[HSE06] Ag₃As₂Cs₂Rb (space group R3̄m): bulk modulus = 20 GPa
[rev-vdW-DF2] Mo₂O₈Zr (space group P3̄m1): volume = 16.2 Å³ per atom [experiment: Mo2O8Zr (C2/c): volume = 13.00 Å³/atom (diffraction)]
[rev-vdW-DF2] alpha-O₂Te, iridium-on-tellurium substitution (Ir(Te)), 1 in 8: net spin moment of the cell = 1 μB, largest spin moment on one atom = 0.582 μB
[r2SCAN] Na₂SbScTe₄ (space group P2/m), lead-on-antimony substitution (Pb(Sb)), 1 in 4: calculated widest gap near the Fermi level = 1.324 eV, calculated gap between filled and empty levels = 0.000 eV
[r2SCAN] In₃LaSc₂ (101) surface (space group P4/mmm), 10.3 Å film: work function = 3.46 eV
[HSE06] CrFeSb₄ (110) surface (space group P2/m), 11.1 Å film: work function = 4.64 eV
[HSE06] AlCu₂Pt (space group I4̄m2), germanium-on-aluminum substitution (Ge(Al)), 1 in 8 (remark: doubtful: it includes the strain energy of another functional's geometry): substitution energy = 1.18 eV
[HSE06] CrB-type BTa, hafnium-on-tantalum substitution (Hf(Ta)), 1 in 14: substitution energy = 0.18 eV
[HSE06] IrRhZnGa (space group F-43m): density of states within about 0.4 eV of the Fermi level = 0.203 states/eV per atom, shear modulus (Hill average) = 107.1 GPa, Young's modulus (Hill average) = 277.2 GPa, elastic constant C11 = 347.5 GPa, elastic constant C12 = 162.7 GPa, elastic constant C44 = 118.2 GPa
[r2SCAN] Pd2P (space group Cmc21), (110) surface, 7.9 Å film (remark: doubtful: it includes the strain energy of another functional's geometry): surface energy = 1.11 J/m²
[LDA] HTe₂V (space group R3m): mean electron effective mass = 0.61 electron masses
[LDA] YCoSb2 (space group P4/nmm): density of states within about 0.4 eV of the Fermi level = 0.642 states/eV per atom, spin polarisation near the Fermi level = -6.96 %, largest spin moment on one atom = 0.693 μB
[LDA] BeZnSe2 (space group Pmn21), (100) surface, 9.5 Å film: electron affinity = 3.69 eV
[PBEsol+D3(BJ)] In2Al2GaP4As (space group Imm2): hole mass (harmonic mean over directions) = 0.327 m_e
[r2SCAN+SOC] InNTi₂ (space group P6₃/mmc): density of states within about 0.4 eV of the Fermi level = 0.512 states/eV per atom
[HSE06] Sr2PbO4-type Cd₂O₄Sn: calculated band gap = 2.09 eV